In<sub>3</sub>Al<sub>2</sub>P<sub>3</sub>As<sub>2</sub> [R3m], at 3 GPa; PBE0; volume per atom 23.6 Å3/atom
CsAgPo [P4/nmm], +2% biaxial strain in the (001) plane; DFT-HSE06; volume per atom 39.6 Å3/atom
Cs<sub>2</sub>KInBr<sub>4</sub> [P2/m], at 4.5 GPa; DFT-r2SCAN; volume per atom 34.5 Å3/atom
HfTi<sub>2</sub>SiO<sub>8</sub> [Cmm2], at 3 GPa; DFT-PBEsol; volume per atom 10.1 Å3/atom
Pb2SiS4 [Ama2]; DFT-HSE06; volume per atom 25.2 Å3/atom; vs measured: Pb2SiS4 (P21/c): volume = 24.43 Å³/atom (diffraction)
Al<sub>2</sub>SSe<sub>2</sub> [Cc], -2% biaxial strain in the (010) plane; DFT (LDA); volume per atom 22.2 Å3/atom
Ir<sub>2</sub>PdIn<sub>3</sub> [P4/mmm]; MS0; volume per atom 16.7 Å3/atom
Y<sub>3</sub>InO [Pm-3m]; DFT-HSE06; volume per atom 21.6 Å3/atom
Ba<sub>4</sub>Y<sub>3</sub>LuO<sub>10</sub> [Cm]; DFT-PBEsol; volume per atom 17.9 Å3/atom
HfZr<sub>4</sub>S<sub>3</sub>Se<sub>7</sub> [P3m1]; rVV10; volume per atom 25.1 Å3/atom
MgCd<sub>2</sub>S<sub>3</sub> [I-4m2], +1% uniaxial strain along [001]; vdW-DF-C09; volume per atom 24.0 Å3/atom
Cs<sub>3</sub>AgTe [P6<sub>3</sub>/m]; DFT-HSE06; volume per atom 50.5 Å3/atom